Calculated properties

At the r2SCAN+rVV10 level, rhombohedral MgSc2O (space group R3m) shows a formation energy of -1.6 eV/atom.
At the DFT-PBEsol level, cubic Ca3MgO (space group Pm-3m) shows a density of states within about 0.2 eV of the Fermi level of 0.604 states/eV per atom, a Drude plasma energy (mean over directions) of 3.588 eV and a resistivity times mean free path, ρλ (mean over directions) of 17.34 10⁻¹⁶ Ω m².
According to DFT-r2SCAN, orthorhombic Pb2TiSe2S2 (space group Fmm2) has an electron effective mass of 0.32 m_e.
At the DFT-HSE06 level, tetragonal Al4Ga (space group I4/m) (cell parameters taken from Al4Si) (remark: without LO-TO splitting) shows a highest zone-center phonon of 309 cm-1.
According to r2SCAN+SOC, WPt3Cu2 (space group P4/mmm) has a density of states within about 0.2 eV of the Fermi level of 0.572 states/eV per atom.
According to PET-OMAD-S (machine-learned potential), monoclinic ScAgSe2 (space group C2/m) has a formation energy of -1.1 eV/atom.
At the SCAN+rVV10 level, hexagonal NbSe2 (space group P63/mmc) shows a density of states within about 0.2 eV of the Fermi level of 0.582 states/eV per atom.
At the DFT-HSE06 level, hexagonal Ni2Ge (space group P63/mmc) (-0.5% (11-20) biaxial strain) shows a lowest optical phonon at the zone centre (negative if imaginary) of 96.23 cm⁻¹.
According to DFT-r2SCAN, rhombohedral NiSnF6 (space group R-3) has a volume of 13 Å³/atom. In experiments on it, the volume is 13.18 Å³/atom (diffraction).
According to OFR2, tetragonal Ni2Cu2Al (space group I4/mmm) ((001) biaxial strain, ε_∥ = +2%, ε_⊥ = 0) has a density of states within about 0.2 eV of the Fermi level of 0.460 states/eV per atom.
According to DFT-HSE06, orthorhombic Sn2PbSiO8 (space group Cmmm) has a calculated smallest direct gap of 1.909 eV.
At the DFT-HSE06 level, BaZn2GeSn (space group I4mm) shows a volume of 24 Å³/atom.